According to PBE, the (001) surface of CrB-type VB (No. 63) (5.9 Å thick layer) has an electronic density of states near the Fermi level (within about 0.2 eV) of 0.501 states/eV per atom. According to PBE+D3(BJ), the (010) surface of CdBiO2Br (No. 11) (4.2 Å thick layer) has an ionization potential of 6.6 eV. At the PBEsol level, a Ge dopant on a Sb site in CuMnSb (No. 119) (1 in every 8 substituted) shows an electronic density of states near the Fermi level (within about 0.4 eV) of 0.383 states/eV per atom, a total spin magnetic moment of the cell of 0.060 μ_B and a maximum local spin moment of 3.769 μ_B. At the RPBE level, Ta2NbN3 (No. 143) shows an electronic density of states near the Fermi level (within about 0.4 eV) of 0.111 states/eV per atom. At the r²SCAN+rVV10 level, a sheet of 3R-MoS2 (R3m) (4 layers) (remark: doubtful) shows an ionization potential of 5.3 eV. When MoS2 (2H monolayer, P63/mmc) is measured, the ionisation energy is 6.02 eV (monolayer, UPS). At the EAM (force field) level, the (0001) surface of α-Co (6.0 Å thick layer) shows an E_surf of 2.4 J/m2. In the lab, Co (β (HCP), P63/mmc) shows a mean surface energy of 2.1 J/m². At the LDA level, an atomically thin sheet of rhombohedral Bi2Se3 (number of layers: 2) shows an electron affinity χ of 5.5 eV. At the LDA level, the (110) surface of rutile TiO2 (12.9 Å thick layer) shows a computed band gap of 2.1 eV. As measured, bulk TiO2 (rutile, P42/mnm) has a band gap of 3.02 eV. According to PBE+D3(BJ), an O dopant on a Cl site (next to 1 Ca and 2 Mg) in CaMgCl4 (No. 12) (1 in every 24 substituted) has a total spin magnetic moment of the cell of 1 μ_B and a maximum local spin moment of 0.660 μ_B. According to PET-OMAD-S (machine-learned potential), Ba4Zn2Bi3Sb (Cm) has a V/N of 36 A^3/atom. According to PBE, the (100) surface of ferroelectric orthorhombic ZrO2 (13.3 Å thick layer) has an ionization potential of 7.2 eV. At the SevenNet-0 (machine-learned potential) level, Al4NiAg3 (No. 166) shows a V/N of 16 A^3/atom. According to TPSS, an atomically thin sheet of HfTiS4 has an ionization potential of 6.2 eV. According to LDA, the (110) surface of PtAgCu2 (No. 25) (6.6 Å thick layer) (remark: doubtful: it includes the strain energy of another functional's geometry) has an E_surf of 1.8 J/m2. According to MACE-MPA-0 (machine-learned potential), BiSb3Se5S (No. 6) (remark: doubtful: it includes the strain energy of another functional's geometry) has a mixing enthalpy with respect to Cm BiSb3Se6 and Cm BiSb3S6 of 2.956 meV/atom. According to PBE, the (010) surface of Zr2TiNbN4 (C2/m) (4.7 Å film) has an electronic density of states near the Fermi level (within about 0.2 eV) of 0.591 states/eV per atom. According to PBE+D3(BJ), InGaSe2 (P-6m2) has a computed largest Eg near the Fermi energy of 0.496 eV and a computed E_LUMO − E_HOMO of 0.496 eV. According to PET-OMat-S (machine-learned potential), a P dopant on a Se site (site 2 of 2) in Zn3S2Se (No. 8) (1 in every 6 substituted) has a ΔE_sub of 1.5 eV. According to PBE, Cd3S2Se (I-4m2) has a unit cell dimension a of 4.254 angstrom, a length of lattice vector c of 18.04 angstrom, a volumetric mass density of 4.886 g/cm³, a mean NN distance of 2.591 angstrom and an average bond length from Se to its 4 closest atoms of 2.664 angstrom. At the PBEsol level, a Co dopant on a Cu site in NiCu (No. 187) (with 8.33% cobalt) shows an electronic density of states near the Fermi level (within about 0.4 eV) of 1.109 states/eV per atom, a spin polarisation of the electronic states near the Fermi level of -35.01 % and a total spin magnetic moment of the cell of 4.961 μ_B. According to PBEsol, a Sb dopant on a Si site (site 2 of 3) in Pt4GeSi3 (No. 6) (1 in every 12 substituted) has a unit cell dimension a of 5.785 angstrom, a lattice constant b of 3.607 angstrom, a length of lattice vector c of 5.975 angstrom, an average bond length at the dopant site (8 nearest neighbors) of 2.803 angstrom and a relative change in mean atomic volume of 2.382 %. At the PBEsol level, Bi2O2Se (I4/mmm) shows a V/N of 18 A^3/atom. Experiment gives it a volume of 18.49 Å³/atom (diffraction). At the SevenNet-0+D3(BJ) (machine-learned potential) level, Sc4InN5 (No. 71) shows a V/N of 11 A^3/atom. At the PW91 level, the (010) surface of In2AlP3 (Imm2) (18.2 Å film) shows a computed band gap of 1.3 eV.